Computed values

monoclinic B4N3Sb (No. 8) | r2SCAN meta-GGA | formation energy -0.36 eV/atom
tetragonal NbAu (No. 123) | DFT (PBE) | average volume per atom 18.1 Å3/atom
trigonal W2Mo2SSe7 (No. 156) | GFN1-xTB (tight binding) | electron effective mass 0.99 m0
trigonal CaMg2PBi (No. 156), (11-20) biaxial strain, ε_∥ = +3.6%, ε_⊥ = 0 | DFT (PBEsol) | minimum optical phonon frequency ω_min at the Γ point (imaginary modes negative) 93.13 cm⁻¹
rutile NbO2 (P42/mnm) | DFT (PBE) | N(E) within ~0.2 eV of E_F 0.517 states/eV per atom
orthorhombic YBa2Cu3O7, (010) biaxial strain, ε = -4.5% | SevenNet-0 (machine-learned potential) | average volume per atom 13.0 Å3/atom; vs experimental value: unstrained YBa2Cu3O7 (Pmmm): volume 13.33 Å³/atom (diffraction)
In3GaSe3S, two-dimensional (2D) nanosheet, -1.5% in-plane biaxial strain | r2SCAN meta-GGA | hole effective mass m_h* harmonically averaged over directions 0.356 m0 | E(ε) − E(0) 4.108 meV/atom | average in-plane stress σ_2D (+ tensile, − compressive) -1.306 N/m
BaPbSn2O6 (P4/mmm), -3% uniaxial strain along [110], other dimensions held | DFT (PBE) | electron effective mass 0.22 m0
monoclinic Sc2GaAlO6 (No. 8) | DFT-LDA | bulk modulus B_0 172 GPa
Zr2P2ClBr, two-dimensional (2D) nanosheet | optB88-vdW (remark: doubtful) | E_vac − E_CBM 4.20 eV
CsCl-type PdAl | MACE-MPA-0 (machine-learned potential) | longitudinal sound speed in the polycrystalline material 5.151 km s⁻¹ | polycrystalline shear wave velocity 2.309 km s⁻¹ | Debye temperature from elastic wave velocities 319.1 K
wurtzite boron nitride, uniaxially strained by +1.5% along [11-20] | MACE-MPA-0 (machine-learned potential) | average volume per atom 5.9 Å3/atom; vs experimental value: unstrained BN (F-43m): volume 5.91 Å³/atom (diffraction)
orthorhombic Ba2ZrTiO6 (No. 38), (001) biaxial strain, ε = -1.5% | rigid-ion Morse (force field) (remark: doubtful) | average volume per atom 13.6 Å3/atom
CuGaS2 (P4/mmm), +1% uniaxial strain along [001] | CHGNet 0.3.0 (machine-learned potential) | average volume per atom 16.5 Å3/atom; vs experimental value: unstrained CuGaS2 (I-42d): volume 18.75 Å³/atom (diffraction)
monoclinic YSc3AlN5 (No. 8) | r2SCAN meta-GGA | electron effective mass 0.30 m0
monoclinic Cd2Zn4S3Te3 (No. 8), (001) biaxial strain, ε = +3% | r2SCAN meta-GGA | hole effective mass m_h* harmonically averaged over directions 0.300 m0 | E(ε) − E(0) 10.60 meV/atom | mean biaxial stress (tension positive) 2.176 GPa
CrTiCN (Pmmm), +2.4% biaxial strain in the (001) plane, other dimensions held | DFT (PBE) | N(E) within ~0.4 eV of E_F 0.216 states/eV per atom | largest on-site spin moment 2.338 μB | E(ε) − E(0) 19.69 meV/atom | mean biaxial stress (tension positive) 13.32 GPa
orthorhombic ZrTaSiSn (No. 47), 12 GPa | DFT (PBE) | N(E) within ~0.2 eV of E_F 0.500 states/eV per atom
trigonal TaSiCSn (No. 156) | DFT (PBEsol) | N(E) within ~0.4 eV of E_F 0.709 states/eV per atom
tetragonal K3Re2OBr10 (No. 139) | DFT (PBEsol) | average volume per atom 30.1 Å3/atom
HfSnO4 (P-4m2) | revPBE | average volume per atom 11.9 Å3/atom
orthorhombic ordered WS1.5Te0.5 (No. 44), (010) biaxial strain, ε = +2.4% | PBE+D3(BJ) | E(ε) − E(0) 16.60 meV/atom | mean biaxial stress (tension positive) 5.569 GPa
tetragonal AgVF6 (No. 102) | r2SCAN meta-GGA | net spin moment 0.00 μB per atom
orthorhombic Au3In3Sb2 (No. 25) | DFT (PBE) | average volume per atom 26.3 Å3/atom
tetragonal Ba2SnTiO6 (No. 123) | revPBE | hole effective mass m_h* harmonically averaged over directions 1.345 m0
beta-SrSi2 (I41/amd) | DFT (PBE) | N(E) within ~0.2 eV of E_F 0.294 states/eV per atom | energy relative to the P4332 phase -1.40 meV/atom | shear modulus (VRH average) 37.54 GPa | E_VRH 91.64 GPa | Poisson's ratio ν_H in the Hill approximation 0.221 | longitudinal sound speed in the polycrystalline material 5.489 km s⁻¹
SnGeS4 (P-3m1) | r2SCAN+rVV10 | formation energy -0.43 eV/atom
trigonal In3BN4 (No. 156) | SevenNet-0 (machine-learned potential) | minimum optical phonon frequency ω_min at the Γ point (imaginary modes negative) -177.3 cm⁻¹
monoclinic TiSiC2 (No. 8) | HSEsol | theoretical bandgap 1.66 eV
orthorhombic Sc2LuAl3O9 (No. 65) | MACE-MPA-0 (machine-learned potential) | average volume per atom 9.8 Å3/atom
rhombohedral ordered KCl0.5Br0.5 (No. 166), (0001) biaxial strain, ε_∥ = +1%, ε_⊥ = 0 | r2SCAN meta-GGA | electron effective mass 0.42 m0
tetragonal La2ZnTi3O10 (No. 119), (001) biaxial strain, ε = +1% | SevenNet-l3i5 (machine-learned potential) | E(ε) − E(0) 1.677 meV/atom | mean biaxial stress (tension positive) 2.113 GPa